Simulation summary

Within CHGNet 0.3.0 (machine-learned potential), Be12Pt in I4/mmm (+2.25% uniaxial strain along [001]) (remark: without LO-TO splitting) is found to have a highest-frequency Γ mode without LO–TO splitting of 635 cm-1.
CaHoPd2 in Fm-3m was studied in GGA-PBEsol (remark: not the ground state), where its average Fermi velocity equals 1.014 10⁵ m/s, its spin polarization near the Fermi level equals -84.41 % and its maximum spin magnetic moment on a single atom equals 3.539 μ_B.
Within GGA-PBE, La<sub>2</sub>O<sub>2</sub>Te in I4/mmm is found to have an E<sub>f</sub> of -3.04 eV atom⁻¹.
Within r2SCAN+rVV10, ordered PbZr<sub>0.5</sub>Ti<sub>0.5</sub>O<sub>3</sub> in P4/mmm (at 2.5 GPa) is found to have a V/N of 13.0 A^3/atom.
ordered SnHf<sub>0.5</sub>Ti<sub>0.5</sub>O<sub>3</sub> in Amm2 was studied in GGA-PBEsol, where its CBM effective mass equals 0.96 m_0.
A 2D sheet of ordered TlAl<sub>0.5</sub>Ga<sub>0.5</sub>SeTe was studied in HSE06+D3(BJ) (remark: doubtful), where its ionization energy equals 5.95 eV.
Within LDA, VNbO<sub>4</sub> in Imm2 (remark: doubtful) is found to have an average DOS within approximately ±0.2 eV of the Fermi level of 0.309 states/eV per atom and a spin polarization near the Fermi level of 71.99 %.
cubic Na<sub>2</sub>MoO<sub>4</sub> (-0.5% uniaxial strain parallel to [001]) was studied in PET-OMat-S (machine-learned potential), where its V/N equals 13.9 A^3/atom. In experiments on unstrained Na2MoO4 (Fd-3m), the volume is 13.50 Å³/atom (298 K, diffraction).
Mn3CoB4 in Pm was studied in GGA-PBEsol, where its magnetic moment per atom equals 0.70 μ_B/atom.
Within GGA-PBEsol, ordered Sc<sub>0.5</sub>Al<sub>0.5</sub>N in R-3m is found to have a calculated smallest direct gap of 2.528 eV.
ordered Cd<sub>0.5</sub>Hg<sub>0.5</sub>S<sub>0.5</sub>Se<sub>0.5</sub> in R3m was studied in LDA, where its V/N equals 26.1 A^3/atom.
SrLaFe2O6 in R32 was studied in GGA-PBEsol, where its magnetic moment per atom equals 0.63 μ_B/atom.